Al2AsBi3In2 (space group R3m, #160), using the In2Al2AsSb3 cell parameters by DFT-PBEsol -> calculated electronic band gap 0.00 eV
NbPO5 (space group P4/nmm) by DFT-HSE06 -> calculated electronic band gap 4.89 eV
AgGaPd (space group P-6m2, #187), using the MgPdGa cell parameters by DFT-r2SCAN -> calculated electronic band gap 0.00 eV
yavapaiite-type GeO8P2Sr (space group C2/m, #12) by SCAN+rVV10 -> calculated electronic band gap 5.20 eV
Cd5MgS6 (space group C2/m, #12) by WC -> calculated electronic band gap 0.32 eV
AlAs3In2 (space group P6_3mc, #186) by DFT (LDA) (remark: doubtful: the gap is so narrow that the bands may be crossed or inverted) -> calculated electronic band gap 0.06 eV
Ni2Si (space group P4/nmm) by DFT-HSE06 -> calculated electronic band gap 0.00 eV; vs expt.: Ni2Si (Pnma): band gap = 0 eV (metallic, no gap)
wurtzite CdTe (space group P63mc), +0.75% biaxial strain in the (11-20) plane by DFT-PBEsol -> calculated electronic band gap 0.59 eV; vs expt.: CdTe (P63mc): band gap = 1.47 eV (film, UV-Vis absorption)
Al2B2GaN5 (space group I-4m2, #119) by TM -> calculated electronic band gap 2.57 eV
CsBiIn2Br6 (space group R3) by DFT-HSE06 -> calculated electronic band gap 3.06 eV
As3Ga4InP2 (space group R3m, #160), -1.2% biaxial strain parallel to (0001) by DFT-HSE06 -> calculated electronic band gap 1.50 eV
2Ha-Se2Ta, uniaxial ε_[1-100] = +1.6%, ε⊥ = 0 by SCAN -> calculated electronic band gap 0.00 eV; vs expt.: unstrained Se2Ta (2H, P63/mmc): band gap = 0 eV (a metal, no gap)
low-pressure BMg3N3, -0.5% biaxial strain parallel to (11-20) by DFT-HSE06 -> calculated electronic band gap 2.54 eV
TiCuAl4 (space group I4/mmm) by DFT-r2SCAN -> calculated electronic band gap 0.00 eV
InSe2V (space group P-6m2, #187), strained +1.5% in shear between [0001] and [1-100] by DFT-HSE06 -> calculated electronic band gap 0.00 eV
Ag2AuIn (space group I-4m2, #119) by DFT-HSE06 -> calculated electronic band gap 0.00 eV
LaO3Y (space group P2_1/m, #11) by DFT-HSE06 -> calculated electronic band gap 5.52 eV
WVTe4 (space group P-6m2) by TASK (remark: doubtful: the gap is so narrow that the bands may be crossed or inverted) -> calculated electronic band gap 0.04 eV
AgCsMgS2 (space group Cmme, #67), +1.5% biaxial strain parallel to (010) by DFT-HSE06 -> calculated electronic band gap 3.39 eV
As4Cd2SiSn (space group I-4, #82) by HISS -> calculated electronic band gap 1.29 eV
CuGaSnSe4 (space group I-4), on the lattice of CuAlSnSe4 by DFT-HSE06 -> calculated electronic band gap 1.59 eV; vs expt.: unstrained CuGaSnSe4 (tetragonal): band gap = 1.42 eV
Al3AsCd3Sb2Se3 (space group Cm, #8) by DFT-HSE06 -> calculated electronic band gap 1.54 eV
Pt2S2Se4Ti (space group P3m1, #156), -1% biaxial strain parallel to (0001) by r²SCAN-L -> calculated electronic band gap 0.00 eV
IrNiSb (space group P4/nmm) by PBEsol+DMFT -> calculated electronic band gap 0.00 eV